DFT results

[MS2] Pb2MnO4 (P-42_1c): a = 12.792 Å, cell parameter along the c axis = 5.119 Å [measured: a = 12.773, c = 5.142 Å (diffraction)]
[r²SCAN] gamma′-Fe4N (Pm-3m): a = 3.794 Å [measured: a = 3.803 Å (cubic)]
[LAK] infinite-layer LaNiO2: atomic volume = 13.7 A^3/atom
[r2SCAN0] Ba2B10O17 (P-1): calculated minimum direct energy gap = 8.88 eV
[r2SCAN+D3] HoVO4 (I4_1/amd): bulk elastic modulus = 151 GPa [measured: bulk modulus = 143 GPa (powder, high-pressure X-ray diffraction in argon)]
[AM05] rhombohedral perovskite LaAlO3: atomic volume = 10.8 A^3/atom [measured: volume = 11.05 Å³/atom (diffraction)]
[LAK] tetragonal Na3PS4 (P-42_1c): atomic volume = 21.2 A^3/atom [measured: volume = 21.44 Å³/atom (300 K, diffraction)]
[revPBE+D3] EuMg2Sb2 (P-3m1): a = 4.628 Å, cell parameter along the c axis = 7.468 Å [measured: a = 4.695, c = 7.724 Å (diffraction)]
[revTPSS] UN (Fm-3m): atomic volume = 14.1 A^3/atom [measured: volume = 14.62 Å³/atom (diffraction)]
[BLYP] Ca4GdO(BO3)3 (Cm): electronic part of the relative permittivity (εel) = 3.17
[optB88-vdW] TmAu3 (Pmmn): heat of formation = -0.79 eV/atom
[r2SCAN with independent particles and HSE06's gap, where absorption reaches 1 per μm] gamma-Ag2WO4, based on the r2SCAN crystal structure: calculated optical band gap = 4.29 eV [measured: band gap = 3.21 eV (powder, diffuse reflectance)]
[PBE+D3] GaP: C33 = 132 GPa, C44 = 67.7 GPa, C66 = 67.7 GPa [measured: C44 = 70.33 GPa (single crystal, 300 K)]
[HSE06] EuBiW2O9 (Pnma): calculated minimum direct energy gap = 2.77 eV
[LAK] cubic PbF2: C33 = 109 GPa, C44 = 23.0 GPa, C66 = 23.0 GPa [measured: C44 = 20.8 GPa (at room temperature, on a single crystal)]
[AM05] corundum-type Mg4Ta2O9: a = 5.171 Å, cell parameter along the c axis = 14.048 Å [measured: a = 5.161, c = 14.043 Å]